First-principles data

| crystal | symmetry | functional | remark | result | experiment |
|---|---|---|---|---|---|
| CrCoPt2 | P4/mmm | DFT-r2SCAN | - | maximum local magnetic moment 3.17 Bohr magnetons; magnetization 0.25 T; abs(P(E$_F$)) 78 %; E(lowest non-FM order) − E(FM) -153 meV per magnetic atom | - |
| LiMnGaAs2 | Pmmn | r²SCAN+rVV10 | - | formation energy per atom -0.38 eV per atom | - |
| Na$_8$Sr$_3$MgNi$_4$F$_{24}$ | P1, No. 1 | DFT-r2SCAN | the magnetic order is undecided | magnetization M 0.10 Bohr magnetons per atom | - |
| Li$_2$Mg$_5$Ni$_3$O$_{10}$ | P1, No. 1 | DFT-r2SCAN | - | average volume per atom 8.9 Å³/atom | - |
| ordered Rb$_{0.5}$K$_{0.5}$CuF$_3$ | P4/m, No. 83 | DFT-HSE06 | - | formation energy per atom -2.31 eV per atom | - |
| bismuth selenoiodide | Pnma, No. 62 | DFT-HSE06 | - | calculated minimum vertical gap between the valence and conduction bands 2.20 eV | BiSeI (Pnma): smallest direct gap 1.39 eV (film, room-temperature photoluminescence peak) |
| Pd3In2Bi4 | P4/mmm | DFT-r2SCAN | - | ρ 10.66 g cm⁻³; energy above the convex hull of competing phases 40 meV/atom; atomization energy per atom 3.20 eV per atom; Fermi-level density of states 0.40 per eV per atom | - |
| α-NaMnO2 | C2/m | constrained RPA (on PBEsol's bands without spin) | - | Hubbard parameter U of the frontier d bands in the constrained random-phase approximation 4.5 eV; intra-atomic exchange parameter J$_{cRPA}$ for the frontier d states 0.47 eV; cRPA U/W ratio of the frontier d bands 2.13; ratio of the intersite electron-transfer energy cost to the hopping-induced orbital broadening 3.63 | - |
| I$_3$SrTl | Pnma, #62 | r²SCAN+rVV10 | - | average volume per atom 42.5 Å³/atom | - |
| ordered HfI$_{0.5}$Br$_{1.5}$ | Pmn2$_1$, No. 31 | DFT-HSE06 | - | calculated minimum vertical gap between the valence and conduction bands 1.17 eV | - |
| La$_4$O$_4$Te$_3$I$_4$ | P2, No. 3 | r²SCAN+rVV10 | - | shear modulus 14 GPa; Young's modulus E 34 GPa | - |
| bromine nitrate | P2$_1$/m, No. 11 | r²SCAN+D4 | - | magnetization M 0.00 Bohr magnetons per atom | - |